Simulation summary

BaSrTi₂O₆ (space group #160) was studied in hybrid DFT (HSE06), where its theoretical E_gap equals 3.7 eV. Measurements on Ba0.5Sr0.5TiO3 (alloy, Pm-3m) find an optical gap of 3.96 eV (film).
Within DFT-PBEsol, a substitutional P impurity at the O site (P(O)) (4-fold site) in InAlO₃ (space group #194) (1 of 18 replaced) is found to have a total magnetic moment per cell of 1 μB and a maximum atom-resolved spin moment of 0.260 μB.
SnPbSi₂ (space group #156) was studied in DFT (LDA), where its formation energy referenced to the P3m1 phases of SnSi₃ and SnPb₃ equals 121.1 meV atom⁻¹.
InGa3PSb3 (space group Cm) was studied in MACE-MPA-0 (machine-learned potential), where its polycrystalline shear modulus in the Voigt-Reuss-Hill approximation equals 23.80 GPa, its aggregate Young's modulus Y (VRH) equals 61.29 GPa, its highest zone-center phonon frequency of the computed cell equals 304.1 cm-1 and its formation energy referenced to the Cm phases of In₄PSb₃ and Ga₄PSb₃ equals 21.49 meV atom⁻¹.
Within PET-MAD-S 1.6 (machine-learned potential), In₅P₃As₂ (space group #160) is found to have a V/N of 27 Å^3/atom.
Within DFT-PBE, neutral B in an interstitial position (Bᵢ) in beta1-Ni₃Si (32 atoms per supercell) is found to have a max. displacement of host atoms of 0.102 Å.
Within DFT (r2SCAN), a neutral S interstitial (Sᵢ) in Mg₈S₄Se₃Te (space group #156) (pure-element reservoirs, 48-atom supercell) is found to have a formation energy E_f of 0.9 eV.
Within DFT (r2SCAN), a free-standing 2D crystal of YNbSe₄ (space group #10) (3-layer stack) is found to have an electron work function of 5.9 eV.
The (110) facet of LuAu₂In (space group #225) (4.9 Å thin film) was studied in DFT (r2SCAN), where its electron work function equals 4.1 eV.
Neutral H in an interstitial position (Hᵢ) in spinel Ni₂GeO₄ (pure-element reservoirs, 28-atom supercell) was studied in DFT-PBEsol, where its formation energy E_f equals 1.0 eV.
The (100) surface of WGeSi (space group Cmmm) (7.0 Å film) was studied in DFT (r2SCAN) (remark: doubtful: it includes the strain energy of another functional's geometry), where its specific surface energy equals 2.1 J m⁻².
Within DFT-PBEsol, RbAlF₄ (space group #127) is found to have an orientationally averaged electronic relative permittivity ε_r,∞ of 2.105, a n_∞ (orientational average) of 1.451 and a Δn (n_e − n_o) of -0.013.
Within DFT-PBEsol, the (112̄0) facet of Ga₄AlN₃P₂ (space group #160) (6.8 Å thin film) is found to have an E_vac − E_VBM of 5.3 eV.
The (010) facet of In₂GaAlN₄ (space group #8) (8.4 Å thin film) was studied in DFT-PBE, where its specific surface energy equals 1.4 J m⁻².
Within DFT-PBEsol, the (100) surface of MnP-type NiSi (space group Pnma) (10.2 Å film) is found to have an average DOS within approximately ±0.2 eV of the Fermi level of 0.432 states/eV per atom.
Within DFT (r2SCAN), the (112̄0) facet of NaBiS₂ (space group #166) (6.0 Å thin film) is found to have a theoretical E_gap of 0.7 eV. Measurements on NaBiS2 (alloy, Fm-3m) find a band gap of 1.4 eV (nanostructure, optical absorption).